DFT results

Au₄Cr [I4/m, #87], spins ferromagnetic by PBEsol -> density of electronic states g(E) within roughly 0.4 eV on either side of the Fermi level 0.553 states/eV per atom, spin polarization ratio near the Fermi energy 38.89 %, largest single-site spin moment (m_max) 3.543 μB; vs measured: Au4Cr (Au4X structure, I4/m): ordered moment 3.2 μB (for Cr, literature magnetic measurement)